crystal  symmetry  case  functional  calculated VBM–CBM gap [eV]  experiment
Ga₂TeSe  R3m  sheet, 2 layers  PBE+D3  1.0  GaTe0.5Se0.5 (alloy, monoclinic, C2/m): band gap 1.8 eV (nanostructure, photoluminescence)
Cd₃SSeTe  Cm  -  DFT (PBEsol)  0.4  -
Re₃S₄Cl  P1̄  -  DFT-LDA  1.1  -
B1 LiF  -  -  DFT (PBEsol)  9.1  band gap 14.0 eV